crystal, space group, system, theory, remark, result, experiment
hexagonal TaSiC2, "P6_3mc, #186", -, GGA-PBEsol, -, density 7.965 g/cm³; mean distance to the nearest neighbour 1.955 Å; lattice constant a 3.189 Å; lattice constant c 11.03 Å; mean distance from Ta to its 4 nearest neighbours 2.067 Å, -
hexagonal close-packed nickel, -, -, GGA-PBEsol, -, volume 10.4 Å³ per atom, Ni (Fm-3m): volume = 10.94 Å³/atom (diffraction)
hexagonal Ta2CN, "P-6m2, #187", 2 + 2 superlattice, MACE-MPA-0 (machine-learned potential), -, volume 11.2 Å³ per atom, -
Cu (copper), -, -, PET-OMat-S (machine-learned potential), -, volume 11.8 Å³ per atom, volume = 11.83 Å³/atom (diffraction)
PtSSe, -, "sheet, two layers, parallel, S over Se", PBE+D3(BJ), -, calculated smallest direct gap 0.995 eV, -
TiCrNi2Sb2, R3m, -, SevenNet-l3i5 (machine-learned potential), -, bulk modulus 126 GPa, -
layered perovskite Li2SrTa2O7, "I4/mmm, #139", -, DFT-LDA, -, volume 11.5 Å³ per atom, volume = 11.83 Å³/atom (diffraction)
InGaS2, -, "2D slab, two layers, parallel, S over a deeper S", r2SCAN+D3(BJ), doubtful, electron affinity 4.17 eV, -
orthorhombic Pb2Si2CGe3, "Pmm2, #25", -, GGA-PBE, -, volume 24.0 Å³ per atom, -
monoclinic In2Al2As3Sb, "C2, #5", -, GGA-PBEsol, -, mean electron mass 0.04 electron masses, -
TaTiNb2C2, P3m1, 2 + 2 superlattice, vdW-DF-cx, -, calculated band gap 0.00 eV, -
zincblende aluminum phosphide, "F-43m, #216", -, GGA-PBEsol, -, energy of formation -0.57 eV per atom, "formation enthalpy = -164.4 kJ/mol (zincblende, 298.15 K)"